Simulation summary

SnBrI3 [P21], at 3 GPa
functional: r²SCAN+D3(BJ)
remark: doubtful
volume per atom: 36.0 Å³/atom

Tl₂SCl₄IBr [I4mm, #107]
functional: r²SCAN+SOC
volume per atom: 28.9 Å³/atom

CsHgInBr6 [P312]
functional: PBEsol
volume per atom: 38.9 Å³/atom

Cu₂CdGeTeSSe₂ [Cm, #8]
functional: PBEsol
volume per atom: 23.0 Å³/atom

NiCu₄Sn [F4̄3m, #216]
functional: HSEsol
volume per atom: 12.9 Å³/atom

Ni3PdAg [C2/c]
functional: r²SCAN
volume per atom: 12.9 Å³/atom

Hf₂TiTe₆ [P3̄m1, #164], +1% biaxial strain in the (0001) plane
functional: HSE06+D3(BJ)
volume per atom: 27.2 Å³/atom

Pb₂Cl₅F [I4mm, #107]
functional: PBEsol
volume per atom: 34.3 Å³/atom

InAlSb₂ [P3m1, #156], -1.5% biaxial strain in the (0001) plane
functional: N12
volume per atom: 30.8 Å³/atom

Fe₄HfSi₃ [P4/mmm, #123], -1% biaxial strain in the (001) plane
functional: HSE06
volume per atom: 11.1 Å³/atom

Li₂PdO₂ [Immm, #71]
functional: PBEsol
volume per atom: 10.2 Å³/atom
measured: volume 10.41 Å³/atom (diffraction)

ScMnAsO [P4/nmm, #129], +1% biaxial strain in the (001) plane
functional: r²SCAN
volume per atom: 15.6 Å³/atom

CsScS₂ [P6₃/mmc, #194]
functional: r²SCAN
volume per atom: 25.9 Å³/atom

Ta₃W₂N₅ [P6̄m2, #187]
functional: r²SCAN
volume per atom: 10.5 Å³/atom

Ga₂Al₃P₃As₂ [Imm2, #44], at 3 GPa
functional: PBEsol
volume per atom: 20.5 Å³/atom

Ag2MgSiO4 [C2/m]
functional: optB88-vdW
volume per atom: 11.4 Å³/atom

NiAuSn [I4/mmm, #139]
functional: LDA
volume per atom: 16.6 Å³/atom

NaCl-type HfC
functional: r²SCAN
volume per atom: 12.5 Å³/atom

GaP₃ [R3̄m, #166]
functional: PET-MAD-S 1.6 (machine-learned potential)
volume per atom: 17.6 Å³/atom

HfGe [Fm3̄m, #225]
functional: r²SCAN-L
volume per atom: 19.9 Å³/atom

Sr₄Ir₄CdInSi₂ [I4mm, #107]
functional: r²SCAN+SOC
volume per atom: 24.4 Å³/atom

TaWS₃Se [P3m1, #156]
functional: r²SCAN+D3(BJ)
volume per atom: 19.3 Å³/atom

Zr₃N₂ [R3̄m, #166], -1.2% uniaxial strain along [1-100]
functional: r²SCAN
volume per atom: 14.5 Å³/atom

NbW2AlN4 [P3m1]
functional: r²SCAN+SOC
volume per atom: 11.7 Å³/atom

Ag₂FeSnS₄ [Fmm2, #42]
functional: PET-OMat-S (machine-learned potential)
volume per atom: 23.1 Å³/atom
measured: Ag2FeSnS4 (I-42m): volume 22.57 Å³/atom (diffraction)

NaGeCl3 [R3c]
functional: PET-OMat-S (machine-learned potential)
volume per atom: 31.5 Å³/atom

CsNaLiLaI₆ [R3, #146]
functional: WC
volume per atom: 41.6 Å³/atom

Pd2RhAl [P4/mmm]
functional: r²SCAN-L
volume per atom: 14.5 Å³/atom

Rb3YI6 [R-3]
functional: PET-MAD-S 1.6 (machine-learned potential)
volume per atom: 51.4 Å³/atom

Zr₃CoNi₂Zn₃ [P6̄2m, #189]
functional: r²SCAN
volume per atom: 15.4 Å³/atom

W2Nb2GeSi7 [P4mm]
functional: r²SCAN
volume per atom: 14.2 Å³/atom

Cs₂SeI₄ [I4/mmm, #139], -3% biaxial strain in the (001) plane
functional: TM
volume per atom: 48.2 Å³/atom